Al2GeSe (I-42d, No. 122); HSE06; calculated direct band gap 2.000 eV; harmonic average of the effective mass of holes over crystal directions 0.510 m_0
Mg2ScSn (P4/mmm, No. 123), +2.4% (001) biaxial strain; HSE06; average volume per atom 22.4 Å3/atom
CdSe (R3m, No. 160), -2% [1-100] uniaxial strain; PBEsol (remark: without LO-TO splitting); maximum zone-center phonon frequency (no LO-TO splitting) 198 cm⁻¹
KTlS (P3m1, No. 156); r2SCAN; average volume per atom 32.0 Å3/atom
AlNbO4 (F-43m, No. 216); HISS; calculated direct band gap 7.367 eV
CsTaOBr2Cl2 (C2, No. 5); SevenNet-0 (machine-learned potential); G_VRH 6.39 GPa; aggregate Young's modulus Y (VRH) 16.07 GPa; frequency of the highest optical mode at Γ in the computed cell 662.3 cm⁻¹; energy of mixing ΔE_mix (reference states: CsTaOCl4 and CsTaOBr4, both in space group C2) -10.32 meV/atom; Hill-averaged Poisson ratio 0.258; polycrystalline P-wave velocity 2.133 km s⁻¹
GaAlPBi (P-4m2, No. 115); PBEsol; compression modulus 58 GPa
CdMg2O3 (P3m1, No. 156); r2SCAN+rVV10; formation energy -2.27 eV atom⁻¹
Sn2HfSiO6 (R3, No. 146), -2% (0001) biaxial strain; HSE06; calculated band-gap energy 2.66 eV
Ti5Rh (P4/mmm, No. 123); HSE06; calculated band-gap energy 0.00 eV
gamma-Mg2GeO4, -1.5% [001] uniaxial strain; vdW-DF2; average volume per atom 10.6 Å3/atom [experiment: unstrained Mg2GeO4 (Fd-3m): volume = 10.01 Å³/atom (diffraction)]
CH4 (I-43m, No. 217), under 1.5 GPa; HSE06+D3 (remark: without LO-TO splitting); maximum zone-center phonon frequency (no LO-TO splitting) 3187 cm⁻¹
Cd2MnI2Cl4 (C2/m, No. 12); r2SCAN+rVV10; formation energy -1.34 eV atom⁻¹
RbGaGeBr6 (P312, No. 149); r2SCAN; crystallographic density Dx 3.660 g/cc; ⟨dNN⟩ 2.682 Å; a 6.980 Å; unit-cell parameter c 7.605 Å; mean distance between the gallium site and the 6 closest atoms 2.555 Å
In3Al3P2Sb4 (P3m1), at 6 GPa; GAM; lowest optical phonon frequency at Γ (imaginary shown as negative) 26.66 cm⁻¹
Y2VCu3 (R-3m, No. 166), using the Y2VIr3 cell parameters; r2SCAN; calculated band-gap energy 0.00 eV